DFT results

When trigonal ordered In₀.₇₅Ga₀.₂₅P in P3m1 is calculated with r2SCAN, the formation energy per atom is -0.4 eV/atom. When AgGa3As2Te2 in P-4m2 (on the lattice of AgAl3As2Te2) is calculated with PET-OMAD-S (machine-learned potential), the lowest optical phonon frequency at Γ (imaginary shown as negative) is 33.59 1/cm. We ran PBEsol on tetragonal SnAlCuSe₄ in I4̄ (biaxially strained by -2% in the (001) plane) and found that its E_strained − E_unstrained is 3.514 meV/atom and its average in-plane stress (tensile positive) is -1.212 GPa. When SrFeCoP2 in I-4m2 is calculated with MACE-MPA-0 (machine-learned potential), the atomic volume is 16 A^3/atom. As measured, CaO (Fm-3m) has a highest zone-centre phonon of 311 cm⁻¹. When rock-salt burnt lime is calculated with PBEsol+D3(BJ) (remark: without LO-TO splitting), the highest phonon wavenumber at q = 0 (without LO–TO splitting) is 293 1/cm. In the lab, RuP4 (P21/c) shows a band gap of 0.38 eV (r, CdP4 type, powder, 300 to 500 K, thermal gap, twice the resistivity activation energy, resistivity vs temperature). When α-ruthenium tetraphosphide in P2₁/c is calculated with HSE06@PBE, the theoretical minimum vertical band gap is 1.488 eV. We ran DD-r2SCANH on VF5 in Cc (at 1.5 GPa) and found that its theoretical electronic band gap is 8.1 eV. When Zn2Hg2SSe3 in P3m1 is calculated with r2SCAN, the calculated density is 6.616 g/cc, the mean nearest-neighbour distance is 2.466 Å, the unit-cell edge length a is 4.122 Å, the c is 13.66 Å and the mean Zn-site bond distance (CN = 4) is 2.470 Å. As measured, unstrained PbO (P4/nmm) has a smallest direct gap of 2.84 eV (300 K, optical absorption). We ran HSE06 on tetragonal plumbous oxide in I4/m ([100], [001] shear strain component = +1.2%) and found that its theoretical minimum vertical band gap is 2.385 eV. We ran r2SCAN+SOC on Cs4TlCl5 in I4 (-1.2% uniaxial strain along [100]) and found that its E_strained − E_unstrained is 0.351 meV/atom and its uniaxial normal stress (compression negative) is -0.226 GPa. We ran HISS on rhombohedral FeCsF₆ in R3̄m and found that its C33 is 26.10 GPa, its C44 is 3.22 GPa, its maximum local spin moment is 2.669 Bohr magnetons, its Poisson's ratio (Hill) is 0.313, its longitudinal sound velocity v_l (polycrystalline) is 2.344 km s⁻¹ and its speed of sound (shear waves, polycrystal) is 1.222 km s⁻¹. We ran TASK on trigonal Ba₃SSe₂ in P3̄m1 (using the Pb₃SSe₂ cell parameters) and found that its theoretical minimum vertical band gap is 2.897 eV.